Computed values

PBEsol gives Au2CuIn [Pmmm] an average volume per atom of 16.5 A^3/atom.
MACE-MPA-0 (machine-learned potential) gives ordered MgIn0.5Ga1.5O4 [R-3m] (ε_biax = +0.8% in the (0001) plane) an average volume per atom of 11.5 A^3/atom.
MACE-MPA-0 (machine-learned potential) gives ScPb2AsO6 [Fm-3m] an average volume per atom of 12.7 A^3/atom.
PBE predicts that In4GaAlP6 [Pm] (-3% uniaxial strain along [100]) has an average volume per atom of 24.1 A^3/atom.
SCAN gives ordered InAs0.5Sb0.5 [P-4m2] an average volume per atom of 31.2 A^3/atom.
rigid-ion Morse (force field) predicts that bridgmanite (magnesium metasilicate) [Pnma] (-0.75% [100] uniaxial strain) has an average volume per atom of 8.7 A^3/atom. As measured, unstrained MgSiO3 (Pnma) has a volume of 8.12 Å³/atom (diffraction).
r2SCAN+rVV10 predicts that gallium(III) nitride [P-6m2] has an average volume per atom of 13.1 A^3/atom. In experiments on GaN (P63mc), the volume is 11.52 Å³/atom (diffraction).
r²SCAN predicts that ordered In1.5Al0.5NSb [Cmm2] has an average volume per atom of 22.2 A^3/atom.
PET-OMat-S+D3(BJ) (machine-learned potential) predicts that ordered W0.5Mo0.5S1.5Se0.5 [P3m1] has an average volume per atom of 18.1 A^3/atom.
PBE gives sodium tantalum oxide [Cmcm] an average volume per atom of 17.2 A^3/atom. Experimentally, NaTaO3 (Pnma) has a volume of 12.54 Å³/atom (diffraction).
r²SCAN gives ordered Ga0.2Al0.8As [Cm] (-3% [001] uniaxial strain) an average volume per atom of 22.4 A^3/atom.
PBE gives Si3Ge2Sn [P3m1] (+2% [1-100] uniaxial strain) an average volume per atom of 24.1 A^3/atom.